Calculations on Hf2V2C3 in C2/m with DFT (r2SCAN) yield a shear modulus of 152 GPa, a Young modulus of 368 GPa, a ν of 0.21, a crystal density of 9.73 g cm⁻³, a bulk modulus (K) of 215 GPa and a universal elastic anisotropy index of 0.31.
With DFT (r2SCAN), we obtain for Pd5Pt2Cu in Immm a shear modulus of 61.1 GPa, a Young modulus of 167 GPa, a ν of 0.37, a crystal density of 14 g cm⁻³, a bulk modulus (K) of 206 GPa and a universal elastic anisotropy index of 0.83.
With DFT (r2SCAN), we obtain for Ca₃Ga₄O₉ in Cmm2, #35 a shear modulus of 43.8 GPa, a Young modulus of 115 GPa, a ν of 0.31, a crystal density of 4.24 g cm⁻³, a bulk modulus (K) of 103 GPa and a universal elastic anisotropy index of 0.30.
With DFT (r2SCAN), we obtain for FeIr₅ in P2/m, #10 a shear modulus of 193 GPa, a Young modulus of 485 GPa, a ν of 0.26, a crystal density of 20.2 g cm⁻³, a bulk modulus (K) of 331 GPa and a universal elastic anisotropy index of 0.36.
With r2SCAN+rVV10, we obtain for La₃CBi in Pm-3m, #221 a shear modulus of 41.3 GPa, a Young modulus of 103 GPa, a ν of 0.24, a crystal density of 7.53 g cm⁻³, a bulk modulus (K) of 66.8 GPa and a universal elastic anisotropy index of 0.20.
With DFT (r2SCAN), we obtain for Ba₂HfTiO₆ in Fm-3m, #225 a shear modulus of 112 GPa, a Young modulus of 277 GPa, a ν of 0.24, a crystal density of 7.29 g cm⁻³, a bulk modulus (K) of 176 GPa and a universal elastic anisotropy index of 0.00.
With DFT (r2SCAN), we obtain for Ag₃Au₃In₂ in Pmmm, #47 a shear modulus of 21.1 GPa, a Young modulus of 59.5 GPa, a ν of 0.41, a crystal density of 12.9 g cm⁻³, a bulk modulus (K) of 107 GPa and a universal elastic anisotropy index of 2.2.
With DFT (r2SCAN), we obtain for Mg₃CuGa₃ in C2/m, #12 a shear modulus of 28.5 GPa, a Young modulus of 74.5 GPa, a ν of 0.31, a crystal density of 4.50 g cm⁻³, a bulk modulus (K) of 63.4 GPa and a universal elastic anisotropy index of 0.30.
Calculations on MgCo₆P₄ in P-6m2, #187 with DFT (r2SCAN) yield a shear modulus of 101 GPa, a Young modulus of 261 GPa, a ν of 0.30, a crystal density of 6.78 g cm⁻³, a bulk modulus (K) of 213 GPa and a universal elastic anisotropy index of 0.15.
Calculations on CaNi₄P₂ in P4₂/mnm, #136 with DFT (r2SCAN) yield a shear modulus of 81.6 GPa, a Young modulus of 210 GPa, a ν of 0.29, a crystal density of 6.28 g cm⁻³, a bulk modulus (K) of 163 GPa and a universal elastic anisotropy index of 0.31.
Calculations on Ba4Bi5As2 in P2/m with r2SCAN+rVV10 yield a shear modulus of 12.5 GPa, a Young modulus of 33.8 GPa, a ν of 0.36, a crystal density of 7.48 g cm⁻³, a bulk modulus (K) of 39.3 GPa and a universal elastic anisotropy index of 3.1.
With DFT (r2SCAN), we obtain for Ta₈Pt in Fmmm, #69 a shear modulus of 69.1 GPa, a Young modulus of 187 GPa, a ν of 0.36, a crystal density of 17.2 g cm⁻³, a bulk modulus (K) of 216 GPa and a universal elastic anisotropy index of 0.22.
Calculations on LaCdB₅O₁₀ in P2₁/c, #14 with DFT (r2SCAN) yield a shear modulus of 63.8 GPa, a Young modulus of 168 GPa, a ν of 0.31, a crystal density of 4.62 g cm⁻³, a bulk modulus (K) of 145 GPa and a universal elastic anisotropy index of 0.94.
Calculations on γ-magnesium hydride in Pbcn, #60 with DFT (r2SCAN) yield a shear modulus of 36.5 GPa, a Young modulus of 88.3 GPa, a ν of 0.21, a crystal density of 1.47 g cm⁻³, a bulk modulus (K) of 50.8 GPa and a universal elastic anisotropy index of 0.19. In the lab, it shows a bulk modulus of 44 GPa (295 K). In the lab, MgH2 (β, rutile type, P42/mnm) shows a density of 1.42 g/cm³ (calculated from unit cell).
With DFT (r2SCAN), we obtain for Sr2CaMg2 in P4/mbm a shear modulus of 8.6 GPa, a Young modulus of 22.6 GPa, a ν of 0.31, a crystal density of 2.16 g cm⁻³, a bulk modulus (K) of 19.8 GPa and a universal elastic anisotropy index of 3.2.
With DFT (r2SCAN), we obtain for Sr₂Ca₂In₂N in I4₁/amd, #141 a shear modulus of 32.1 GPa, a Young modulus of 76.7 GPa, a ν of 0.20, a crystal density of 4.30 g cm⁻³, a bulk modulus (K) of 42.0 GPa and a universal elastic anisotropy index of 0.19.